Calculated properties

crystal & space group & case & method & mean atomic volume [Å3/atom] & observed \\
\hline
half-Heusler lithium magnesium nitride & - & - & DFT (PBEsol) & 10 & - \\
B1 lead monoselenide & - & at 8 GPa & SCAN & 26 & PbSe (Fm-3m) at ambient pressure: volume = 28.71 Å³/atom (diffraction) \\
SnSiC$_{2}$ & P$\bar{4}$m2 & - & DFT (PBEsol) & 13 & - \\
ScAlN$_{2}$ & P4/nmm & under biaxial strain of +2.4% in the (001) plane & DFT (PBEsol) & 10 & - \\
cobalt monotelluride (CoTe) & P6$_{3}$/mmc & - & PET-OMat-S (machine-learned potential) & 17 & - \\
Cu2O & Pn-3m & +1.5% biaxial strain in the (001) plane & rigid-ion Morse (force field) & 13 & unstrained Cu2O (Pn-3m): volume = 12.97 Å³/atom (diffraction) \\
K$_{2}$BrCl & P4/mmm & - & PET-OMAD-S (machine-learned potential) & 33 & - \\
MoRu$_{3}$ & P$\bar{6}$m2 & - & DFT (r2SCAN) & 14 & - \\
YScAl2N4 & R-3m & - & DFT (PBE) & 11 & - \\
rock-salt SrTe & Fm-3m & -0.8% biaxial strain in the (001) plane & PET-OMat-S (machine-learned potential) & 38 & - \\
plumbous fluoride (PbF$_{2}$) & Fm$\bar{3}$m & - & DFT (PBEsol) & 17 & volume = 17.46 Å³/atom (diffraction) \\
Ba & I4/mmm & - & RPBE & 59 & Ba (Im-3m): volume = 63.44 Å³/atom (300 K, diffraction) \\
zinc blende aluminum monophosphide & F$\bar{4}$3m & - & DFT (PBE) & 21 & - \\
chalcopyrite silver gallium ditelluride & - & - & DFT (PBE) & 31 & volume = 29.51 Å³/atom (diffraction) \\
beta-copper(I) antimonide & - & - & DFT (r2SCAN) & 15 & - \\
AuZn$_{2}$ & Fm$\bar{3}$m & - & WC & 18 & - \\